Task: estimate the vdW-DF-cx result for InAl₂N₂P (space group Cm, #8).
Answer: near-Fermi-level density of states (DOS, window half-width ≈ 0.4 eV) 0.071 states/eV per atom

Task: estimate the r2SCAN result for CsLi2TaS4 (space group I-42m).
Answer: hole effective mass (harmonic mean over directions) 1.316 m_0 and frequency of the highest optical mode at Γ in the computed cell 435.5 cm⁻¹

Q: What does r2SCAN give for ordered TiP₀.₂₅Sb₀.₇₅ (space group Cmmm, #65)?
A: The near-Fermi-level density of states (DOS, window half-width ≈ 0.2 eV) is 0.580 states/eV per atom, the Hill-averaged shear modulus GH is 53.28 GPa, the E_VRH is 136.1 GPa, the νH is 0.277, the longitudinal sound speed in the polycrystalline material is 5.332 km/s and the vt (polycrystal) is 2.962 km/s.

Q: What does HSE06 give for Ca₂SrHf₂O₇ (space group I4/mmm, #139)?
A: The calculated minimum direct energy gap is 5.500 eV.

In experiments on unstrained Ag (Fm-3m), the band gap is 0 eV (a metal, no gap).
Q: What does TPSS give for Ag (+2% uniaxial deformation along [110], cell otherwise fixed)?
A: The calculated Eg is 0.00 eV.

Q: What does PBEsol give for HfTiMo₂N₄ (space group P2/m, #10)?
A: The volume is 10.2 A^3/atom.

Q: What does PBEsol give for YCoIn₂ (space group Cmcm, #63)?
A: The volume is 19.9 A^3/atom.

Q: What does SevenNet-l3i5 (machine-learned potential) give for MnNbVO6 (space group P1)?
A: The lowest zone-center optical phonon frequency (negative if imaginary) is 76.24 cm⁻¹.

As measured, unstrained CdTe (F-43m) has a band gap of 1.5 eV (bulk).
Q: What does HSE06 give for zinc-blende CdTe (space group F-43m) (+3% uniaxial strain along [001], other dimensions held)?
A: The calculated minimum direct energy gap is 1.378 eV.

Task: estimate the HSE06 result for BaSrMnWO₆ (space group F4̄3m, #216) (remark: doubtful: the cell and its end members may not have kept one structure).
Answer: mixing energy relative to Ba₂MnWO₆ and Sr₂MnWO₆ in the Fm3̄m structure 4.884 meV atom⁻¹

When CaBe2P2 (P-3m1) is measured, a = 3.76, c = 6.641 Å (Guinier X-ray powder diffraction).
Q: What does r2SCAN give for CaBe₂P₂ (space group P3̄m1, #164)?
A: The density ρ is 2.482 g/cm³, the mean NN distance is 2.360 Å, the unit-cell parameter a is 3.745 Å, the lattice parameter c is 6.612 Å and the avg. NN distance at the Ca site (6 neighbors) is 2.866 Å.

Q: What does HISS give for ordered PdIn₀.₅Al₀.₅ (space group P6₃/mmc, #194) (remark: doubtful: it includes the strain energy of another functional's geometry)?
A: The ΔE (vs. P4/mmm phase) is 72.79 meV atom⁻¹.

Task: estimate the HSE06 result for Ta2Li (space group P21/m).
Answer: calculated Eg 0.00 eV

Task: estimate the PBEsol result for W3MoC4 (space group Amm2).
Answer: lowest zone-center optical phonon frequency (negative if imaginary) 173.4 cm⁻¹, λ 0.158 and electron mean free path (EMFP) at 300 K 23.57 nm

Q: What does HSE06 give for Ti₂N₂O (space group Cmc2₁, #36)?
A: The calculated minimum direct energy gap is 3.313 eV.

Q: What does HSE06 give for MnCo (space group Pm-3m) (+3.6% biaxial strain in the (110) plane, other dimensions held)?
A: The near-Fermi-level density of states (DOS, window half-width ≈ 0.2 eV) is 0.535 states/eV per atom, the spin polarization ratio near the Fermi energy is -51.54 % and the maximum local spin moment is 4.096 Bohr magnetons.

Q: What does MACE-MPA-0 (machine-learned potential) give for IrRhZnGa (space group F4̄3m, #216)?
A: The volume is 13.9 A^3/atom.

Q: What does PET-OMat-S (machine-learned potential) give for Mn2CoSn (space group F-43m)?
A: The lowest zone-center optical phonon frequency (negative if imaginary) is 168.8 cm⁻¹.

Task: estimate the r2SCAN+rVV10 result for Sr₂GeO₄ (space group P2₁/m, #11).
Answer: volume 15.4 A^3/atom

Task: estimate the HSE12 result for SrMgPtGe₂ (space group I4̄m2, #119) (+2.25% isotropic strain within the (001) plane).
Answer: lowest zone-center optical phonon frequency (negative if imaginary) 63.49 cm⁻¹

Q: What does r2SCAN give for GaAl2As3 (space group Cmc21)?
A: The E_f is -0.57 eV/atom.

In the lab, Mo3Si (Pm-3n) shows a formation enthalpy of -113 kJ/mol, or -0.293 eV/atom.
Q: What does RPA@r2SCAN give for A15 Mo₃Si (space group Pm3̄n, #223)?
A: The E_f is -0.28 eV/atom.

Q: What does r2SCAN give for ordered In₀.₂₅Ga₀.₇₅Y (space group P4/mmm, #123)?
A: The calculated Eg is 0.00 eV.

Task: estimate the optB88-vdW result for PdPt₂Te₃Se₃ (space group R3, #146).
Answer: volume 24.0 A^3/atom